When CdSnBr₄ (No. 129) is calculated with rVV10 (remark: without LO-TO splitting), the top zone-centre optical mode is 176 cm⁻¹. We ran DFT-PBEsol on NbMoAl₁₀ (No. 148) and found that its unit-cell edge length a is 4.961 Å, its c-axis lattice parameter is 26.29 Å, its density is 4.077 g/cm³ and its mean nearest-neighbour distance is 2.709 Å. We ran DFT (LDA) on TiSiC₂ (No. 156) and found that its direction-averaged hole mass m_h (harmonic mean) is 0.940 m_e, its modulus of rigidity (Hill average) is 77.87 GPa, its Young's modulus (Voigt–Reuss–Hill average) is 206.7 GPa, its second-order elastic constant C11 is 355.5 GPa and its second-order elastic constant C12 is 121.8 GPa. We ran PET-OMAD-S (machine-learned potential) on Te (No. 152) (pressurized to 4 GPa) (remark: doubtful) and found that its cell volume per atom is 28.8 Å3/atom. As measured, Te (P3221) at ambient pressure has a volume of 33.77 Å³/atom (diffraction). We ran CHGNet 0.3.0 (machine-learned potential) on W2MoO9 (P-3m1) (+1.6% uniaxial strain along [0001]) and found that its energy relative to the unstrained structure is 1.537 meV atom⁻¹ and its stress along the uniaxial loading direction (positive for tension) is 2.124 GPa. We ran r²SCAN+D3(BJ) on Sn₃GeS₄Se₄ (No. 164) and found that its cell volume per atom is 23.7 Å3/atom. When Mo₄S₅Se₃ (No. 8) (biaxially strained by -2.4% in the (100) plane) is calculated with HSE06@PBE, the calculated band-gap energy is 1.23 eV. We ran HSE06@PBE on GaAlS₃ (No. 8) and found that its calculated band-gap energy is 2.26 eV. We ran PBE+D3(BJ) on TiSn3Se8 (P-3m1) (+1% uniaxial strain along [1-100]) and found that its unit-cell edge length a is 3.793 Å, its c-axis lattice parameter is 23.75 Å, its density is 5.848 g/cm³, its mean nearest-neighbour distance is 2.685 Å, its minimum distance from Ti to its nearest neighbors is 2.605 Å and its largest Ti–ligand distance in the first coordination shell is 2.616 Å. When LaLuAl₂O₆ (No. 225) is calculated with DFT-r2SCAN, the calculated minimum vertical band gap is 3.789 eV. We ran CHGNet 0.3.0 (machine-learned potential) on PbSnTe₂ (No. 166) and found that its cell volume per atom is 34.1 Å3/atom. When ZrSi (Fm-3m) is calculated with DFT-r2SCAN, the longitudinal sound velocity v_l (polycrystalline) is 6.031 km/s, the S-wave velocity of the polycrystalline material is 3.154 km/s and the θ_D^el is 388.9 K. When CaF2-type NiSi₂ is calculated with DFT (LDA), the density of states N(E) averaged over approximately E_F ± 0.2 eV is 0.283 states/eV per atom and the average v_F is 6.742 10⁵ m/s. When Fe₂Pt₃Ni₃ (No. 99) is calculated with SevenNet-l3i5 (machine-learned potential), the cell volume per atom is 13.4 Å3/atom. We ran DFT-r2SCAN on VSnSe4 (P-3m1) (+3.6% shear strain between [1-100] and [0001]) and found that its density of states N(E) averaged over approximately E_F ± 0.2 eV is 0.421 states/eV per atom, its spin polarisation near the Fermi level is 69.17 % and its max. atomic spin moment m_s is 1.542 Bohr magnetons. When HfZr₂N₃ (No. 12) is calculated with DFT-PBEsol, the cell volume per atom is 11.7 Å3/atom. When Sr₃HfTi₂O₉ (No. 164) (biaxially strained by +3% in the (0001) plane) is calculated with MACE-MPA-0 (machine-learned potential), the cell volume per atom is 13.4 Å3/atom. We ran PBE+D3(BJ) on NbMoS₄ (No. 160) (uniaxially strained by +0.8% along [11̄00]) and found that its average strain perpendicular to the loading direction is -0.170 %. We ran DFT-PBE on CaZnGeSe₃ (No. 174) (remark: without LO-TO splitting) and found that its top zone-centre optical mode is 176 cm⁻¹. When Ga4PBi2Sb (I-42m) is calculated with DFT-PBEsol, the density is 6.397 g/cm³, the mean nearest-neighbour distance is 2.510 Å, the unit-cell edge length a is 6.032 Å, the c-axis lattice parameter is 12.12 Å and the mean distance between the bismuth site and the 4 closest atoms is 2.698 Å. We ran rSCAN on InN and found that its cell volume per atom is 15.6 Å3/atom. Experimentally, it has a volume of 15.39 Å³/atom (diffraction). When CuAlNBr (No. 160) is calculated with rev-vdW-DF2, the cell volume per atom is 17.0 Å3/atom. We ran LDA (VWN) on MnIrSi (No. 62) and found that its net magnetic moment μ is 1.06 Bohr magnetons per atom. We ran MACE-MPA-0+D3(BJ) (machine-learned potential) on a sheet of MoS2 (+2% biaxial strain in its plane) and found that its energy relative to the unstrained structure is 14.24 meV atom⁻¹ and its mean in-plane 2D stress (positive = tensile) is 3.696 N/m.